DFT results

Crystal; Symmetry; System; expt.; Functional; Remark; Result
TiSi3O8; P3m1; +3% biaxial strain in the (10-10) plane; -; GLLB-SC; -; harmonic mean of the directional hole effective masses 1.788 m_0
ordered TiTa0.5Nb0.5Ru2; P4/mmm; +2% uniaxial strain along [110]; -; GGA-PBE; -; volume per atom 15.4 A^3/atom
VSi4C5; P3m1; -; -; PET-OMat-S (machine-learned potential); -; incompressibility 203 GPa
InAl3O6; R3; -; -; HSE06@PBE; -; calculated minimum vertical band gap 5.255 eV
β-Ge3N4; P63/m; +1% biaxial strain in the (0001) plane; "unstrained Ge3N4 (P63/m): a = 8.038, c = 3.074 Å (powder); unstrained Ge3N4 (rhombohedral, R-3): density 5.29 g/cm³ (X-ray)"; GGA-PBE; -; "unit-cell parameter a 8.238 Å; c 3.110 Å; ρ 4.977 g cm⁻³; mean nearest-neighbour distance 1.868 Å; shortest Ge–X distance (X in the first shell) 1.867 Å; longest center-to-vertex distance in the Ge coordination polyhedron 1.883 Å"
WReS4; P-6m2; -; -; r²SCAN; doubtful: it includes the strain energy of another functional's geometry; formation enthalpy -0.61 eV/atom
TaNbSb2O10; Pm; -2.4% biaxial strain in the (001) plane; -; GGA-PBEsol; -; electron effective mass 0.53 m_0
wurtzite Si0.5Ge0.5; -; -; -; r²SCAN; -; "C13 27.83 GPa; C33 204.4 GPa; C44 50.19 GPa; polycrystalline Poisson's ratio ν (Hill average) 0.203; empirically predicted hardness HV 9.480 GPa; longitudinal acoustic velocity (polycrystalline average) 6.575 km s⁻¹"
Ruddlesden–Popper Ba3Sn2O7; -; -; -; rigid-ion Morse (force field); -; "Hill-averaged shear modulus GH 58.53 GPa; E_Hill 150.6 GPa; C11 216.0 GPa; C12 73.07 GPa; C13 68.53 GPa; C33 204.6 GPa"
WSSe; -; sheet; -; r²SCAN; without LO-TO splitting; highest Γ-point phonon frequency 419 cm^-1
Li3Au; Fm-3m; -; -; MACE-MPA-0 (machine-learned potential); -; incompressibility 34 GPa
rhodium (Rh); P63/mmc; -; Rh (Fm-3m): volume 13.75 Å³/atom (diffraction); GGA-PBE; -; volume per atom 14.0 A^3/atom
CrVO4; I41md; +2.25% shear strain between [100] and [001]; -; DFT-LDA; -; net spin moment 0.50 μB per atom
Hf2Si4C5; R-3m; -; -; DFT-LDA; -; calculated energy gap 0.00 eV
ordered SrZr0.5Hf0.5O3; I4/m; -; -; MACE-MPA-0 (machine-learned potential); without LO-TO splitting; highest Γ-point phonon frequency 775 cm^-1
4H-carbon; -; -0.8% uniaxial strain along [0001]; unstrained C (phase not stated): static permittivity 5.5; GGA-PBEsol; -; static εr 5.8